DFT results

r²SCAN predicts that monoclinic Tl2PdHgBr6 (thallium palladium mercury bromide) [C2/m, No. 12] (remark: doubtful: two programs disagree under PBEsol) has a hole conductivity effective mass (directional harmonic mean) of 1.316 mₑ.
DD-RSH-CAM gives rhombohedral Na4BaP2 (sodium barium phosphide) [R-3m, No. 166] a calculated Eg (direct) of 1.524 eV.
GGA-PBEsol gives BaPd2Zn2 [Fmmm] (remark: doubtful: the k-mesh, or the interpolation on it, may be too coarse) a unit cell dimension a of 6.116 Å and a length of lattice vector b of 6.158 Å.
GGA-PBEsol gives tetragonal SrCsH2F [P4/mmm, No. 123] (+2% biaxial strain in the (001) plane) a lowest ω_opt(Γ) (< 0 if imaginary) of 12.87 cm^-1, an average high-frequency dielectric constant of 2.992, a direction-averaged n(0) of 1.730 and a refractive index difference ne − no of -0.023.
TASK predicts that tetragonal Ga2Te5 (gallium telluride) [I4/m, No. 87] (+0.75% uniaxial strain along [100]) has a calculated Eg (direct) of 1.829 eV. Measurements on Ga2Te5 (I4/m) find a smallest direct gap of 1.36 eV (film, optical absorption corrected for scattering).
SCAN+rVV10 gives trigonal PtKO6I [P312, No. 149] (+1.5% biaxial strain in the (11-20) plane, other dimensions held) a strain energy per atom of 2.214 meV/atom and a ⟨σ∥⟩ (tension positive) of 2.054 GPa.
TPSS predicts that trigonal In3BP3Sb [P3m1, No. 156] (remark: doubtful: it includes the strain energy of another functional's geometry) has a formation energy of 0.25 eV per atom.
r²SCAN predicts that orthorhombic Y2Si3 (yttrium silicide) [Fdd2, No. 43] has a formation energy of -0.65 eV per atom.
r²SCAN predicts that CsCl-type AlRu (-3% uniaxial strain along [111]) (remark: without LO-TO splitting) has a highest phonon wavenumber at q = 0 (without LO–TO splitting) of 370 cm^-1.
GGA-PBEsol predicts that K2BaTa2O7 [I4/mmm] has a mean atomic volume of 14.6 Å^3/atom.
WC predicts that TiAl3 [Pmmm] has an average DOS within approximately ±0.2 eV of the Fermi level of 0.545 states/eV per atom.
GGA-PBEsol predicts that hexagonal CrN (chromium nitride) [P-62m, No. 189] has a magnetic moment of 0.22 μB per atom.
r²SCAN+D3(BJ) predicts that GaAlSeS [P3m1] (-1% biaxial strain in the (0001) plane) has a lattice strain Δd/d0 of the (0001) planes of 0.663 %.
HSE predicts that TaPt4 [I4/m] has a mean atomic volume of 15.5 Å^3/atom.
r²SCAN+D4 gives Cd2Hg4Se3S3 [P1] a mixing energy relative to CdHg2S3 and CdHg2Se3 in the Cmc21 structure of -1.150 meV/atom.
r²SCAN predicts that tetragonal CaPdAgSi2 (calcium palladium silver silicide) [I-4m2, No. 119] has a unit cell dimension a of 4.240 Å, a c of 10.08 Å, a D_calc of 5.693 g/cm3 and a mean nearest-neighbour distance of 2.578 Å.
HSEsol gives orthorhombic Ta-Nb-Au-Pb compound TaNb2Au6Pb3 [Cmmm, No. 65] an average DOS within approximately ±0.4 eV of the Fermi level of 0.473 states/eV per atom.
rev-vdW-DF2 gives trigonal AlSbSiS [P3m1, No. 156] (remark: without LO-TO splitting) a highest phonon wavenumber at q = 0 (without LO–TO splitting) of 473 cm^-1.
HSE predicts that orthorhombic Zr2TiV3O2 (zirconium titanium vanadium oxide) [Imm2, No. 44] has a calculated band gap of 0.00 eV.
HSE predicts that monoclinic Sn2SeS [C2/m, No. 12] has a formation energy of -0.37 eV per atom.
HSE predicts that MgY2ZrN4 [I-42m] has a calculated band gap of 2.95 eV.
r²SCAN+SOC gives orthorhombic BaCaSiBi [Pmmm, No. 47] a mean atomic volume of 31.4 Å^3/atom.
GGA-PBEsol predicts that cubic ZrCu3S4 (zirconium copper sulfide) [P-43m, No. 215] has a lowest ω_opt(Γ) (< 0 if imaginary) of 79.55 cm^-1, a λ of 0.470 and a mean free path le of conduction electrons at 300 K of 2.245 nm.
optPBE-vdW gives tetragonal TaAsO5 [P4/nmm, No. 129] (-3.6% uniaxial strain along [110], other dimensions held) a strain energy per atom of 12.65 meV/atom and a uniaxial tensile stress (negative in compression) of -8.162 GPa.